| Crystal | Space group | Functional | Remark | Result | observed |
|---|---|---|---|---|---|
| In2IrLi | Fm-3m | r2SCAN + SOC | not checked against measurements | electron-phonon mass enhancement parameter λ 0.419; electron–phonon transport coupling parameter 0.405; Allen-Dynes logarithmic average phonon frequency 10.0 meV | - |
| B27-titanium monoboride | - | DFT-r2SCAN | not checked against measurements | electron-phonon mass enhancement parameter λ 0.298; a-axis transport EPC constant 0.307; transport electron-phonon coupling constant λtr along b 0.374; transport electron-phonon coupling constant λtr along c 0.319; Allen-Dynes logarithmic average phonon frequency 38.6 meV | - |
| PdCd | P4/mmm | RPBE | not checked against measurements | electron-phonon mass enhancement parameter λ 0.144; a-axis transport EPC constant 0.156; transport electron-phonon coupling constant λtr along c 0.143; Allen-Dynes logarithmic average phonon frequency 10.7 meV | - |
| Ni2YSi2 | I4/mmm | DFT-r2SCAN | not checked against measurements | electron-phonon mass enhancement parameter λ 0.396; a-axis transport EPC constant 0.459; transport electron-phonon coupling constant λtr along c 0.424; Allen-Dynes logarithmic average phonon frequency 21.0 meV | - |
| L21 AlHfCu2 | - | r2SCAN + SOC | not checked against measurements | electron-phonon mass enhancement parameter λ 0.337; electron–phonon transport coupling parameter 0.391; Allen-Dynes logarithmic average phonon frequency 12.1 meV | - |
| LuGe2 | Cmcm | DFT-r2SCAN | not checked against measurements | electron-phonon mass enhancement parameter λ 0.634; a-axis transport EPC constant 0.742; transport electron-phonon coupling constant λtr along b 0.638; transport electron-phonon coupling constant λtr along c 0.716; Allen-Dynes logarithmic average phonon frequency 13.4 meV | - |
| D022 NbPd3 | I4/mmm | DFT-PBEsol | not checked against measurements | electron-phonon mass enhancement parameter λ 0.233; a-axis transport EPC constant 0.229; transport electron-phonon coupling constant λtr along c 0.221; Allen-Dynes logarithmic average phonon frequency 17.7 meV | - |
| face-centered cubic iridium | - | DFT-r2SCAN | not checked against measurements | electron-phonon mass enhancement parameter λ 0.431; electron–phonon transport coupling parameter 0.489; Allen-Dynes logarithmic average phonon frequency 17.9 meV | electron–phonon coupling constant 0.34 (by McMillan's formula) |
| Rh3Sc | Pm-3m | DFT-PBEsol | not checked against measurements | electron-phonon mass enhancement parameter λ 0.425; electron–phonon transport coupling parameter 0.456; Allen-Dynes logarithmic average phonon frequency 17.9 meV | - |
| NaCl-type tin arsenide | - | RPBE | not checked against measurements; the phonons aren't converged | electron-phonon mass enhancement parameter λ 0.614; electron–phonon transport coupling parameter 0.703; Allen-Dynes logarithmic average phonon frequency 11.9 meV | electron–phonon coupling constant 0.62 (by McMillan's formula, from transport and heat capacity measurements) |
| CaAg | Cmcm | DFT-PBEsol | not checked against measurements | electron-phonon mass enhancement parameter λ 0.242; a-axis transport EPC constant 0.244; transport electron-phonon coupling constant λtr along b 0.232; transport electron-phonon coupling constant λtr along c 0.224; Allen-Dynes logarithmic average phonon frequency 9.49 meV | - |
| AuCu3-type Pd3Sc | - | DFT-r2SCAN | not checked against measurements | electron-phonon mass enhancement parameter λ 0.250; electron–phonon transport coupling parameter 0.269; Allen-Dynes logarithmic average phonon frequency 13.0 meV | - |